HSE12s gives TaNiSi (F-43m) an elastic tensor component C44 of 89.78 GPa, a ν_H of 0.321, a polycrystalline P-wave velocity of 5.647 km s⁻¹, a polycrystalline shear wave velocity of 2.899 km s⁻¹ and a θ_D^el of 394.6 K.

MACE-MPA-0 (machine-learned potential) predicts that TiMo₂Pt (P4₂/mmc) has an elastic tensor component C44 of 54.74 GPa, a ν_H of 0.363, a polycrystalline P-wave velocity of 5.449 km s⁻¹, a polycrystalline shear wave velocity of 2.527 km s⁻¹ and a θ_D^el of 338.4 K.

EAM (force field) gives ZrPt₆Al (P4/mmm) an elastic tensor component C44 of 35.85 GPa, a ν_H of 0.425, a polycrystalline P-wave velocity of 3.686 km s⁻¹, a polycrystalline shear wave velocity of 1.328 km s⁻¹ and a θ_D^el of 177.8 K.

SevenNet-l3i5+D3(BJ) (machine-learned potential) gives CsAcSe₂ (P6₃/mmc) an elastic tensor component C44 of 16.58 GPa, a polycrystalline shear wave velocity of 1.560 km s⁻¹ and a θ_D^el of 155.8 K.

DFT (PBEsol) predicts that CaMoSe₄ (I4₁/a) (remark: doubtful: differences from other cells or methods may come from unequal k-meshes, smearings or other settings) has an elastic tensor component C44 of 5.29 GPa.

As measured, NbNi2Al (Fm-3m) has a Debye temperature of 280 K (calorimetric, low-temperature specific heat). SevenNet-0 (machine-learned potential) gives NbNi₂Al (P4/mmm) an elastic tensor component C44 of 77.09 GPa, a ν_H of 0.380, a polycrystalline P-wave velocity of 5.826 km s⁻¹, a polycrystalline shear wave velocity of 2.562 km s⁻¹ and a θ_D^el of 365.4 K.

DFT (r2SCAN) gives In₂SnS (I-42d) an elastic tensor component C44 of 24.84 GPa, a ν_H of 0.321, a polycrystalline P-wave velocity of 3.641 km s⁻¹, a polycrystalline shear wave velocity of 1.871 km s⁻¹ and a θ_D^el of 198.4 K.

PET-MAD-S 1.6 (machine-learned potential) gives AlSc2Hf (P4/mmm) an elastic tensor component C44 of 79.99 GPa, a ν_H of 0.215, a polycrystalline P-wave velocity of 4.936 km s⁻¹, a polycrystalline shear wave velocity of 2.974 km s⁻¹ and a θ_D^el of 352.3 K.

PET-OMAD-S (machine-learned potential) predicts that Ba₂TiTaO₆ (P4/mmm) has an elastic tensor component C44 of 99.49 GPa, a ν_H of 0.244, a polycrystalline P-wave velocity of 6.453 km s⁻¹, a polycrystalline shear wave velocity of 3.756 km s⁻¹ and a θ_D^el of 525.9 K.

rigid-ion Morse (force field) predicts that Li2BaTiO4 (I-42m) has an elastic tensor component C44 of 21.35 GPa, a ν_H of 0.321, a polycrystalline P-wave velocity of 5.242 km s⁻¹, a polycrystalline shear wave velocity of 2.691 km s⁻¹ and a θ_D^el of 377.8 K.

EAM (force field) predicts that Mg₅Ni (P4/mmm) (remark: doubtful: it relaxed to a cell whose proportions differ from the given one's by over 8%) has an elastic tensor component C44 of 28.17 GPa, a ν_H of 0.311, a polycrystalline P-wave velocity of 5.473 km s⁻¹, a polycrystalline shear wave velocity of 2.868 km s⁻¹ and a θ_D^el of 347.5 K.

rigid-ion Morse (force field) predicts that Sr₃Ti₂ZrO₉ (P-3m1) has an elastic tensor component C44 of 88.11 GPa, a ν_H of 0.270, a polycrystalline P-wave velocity of 7.557 km s⁻¹, a polycrystalline shear wave velocity of 4.241 km s⁻¹ and a θ_D^el of 600.7 K.

PET-OMat-S (machine-learned potential) gives Zr₂Ir₃Al₂ (R-3m) an elastic tensor component C44 of 35.84 GPa, a ν_H of 0.367, a polycrystalline P-wave velocity of 4.612 km s⁻¹, a polycrystalline shear wave velocity of 2.112 km s⁻¹ and a θ_D^el of 272.0 K.

MACE-MPA-0 (machine-learned potential) gives Cs₃PS₃ (R3m) an elastic tensor component C44 of 3.78 GPa, a ν_H of 0.360, a polycrystalline P-wave velocity of 2.444 km s⁻¹, a polycrystalline shear wave velocity of 1.144 km s⁻¹ and a θ_D^el of 116.2 K.

PET-OMat-S (machine-learned potential) gives LaAuZn2Ge (I4mm) an elastic tensor component C44 of 43.26 GPa, a ν_H of 0.316, a polycrystalline P-wave velocity of 3.779 km s⁻¹, a polycrystalline shear wave velocity of 1.959 km s⁻¹ and a θ_D^el of 238.1 K.

DFT (PBEsol) predicts that In₄GaP₂Sb₃ (R3m) has an elastic tensor component C44 of 21.91 GPa, a ν_H of 0.295, a Vickers hardness H_V from an empirical formula of 3.693 GPa, a polycrystalline P-wave velocity of 3.955 km s⁻¹, a polycrystalline shear wave velocity of 2.133 km s⁻¹ and a θ_D^el of 229.3 K.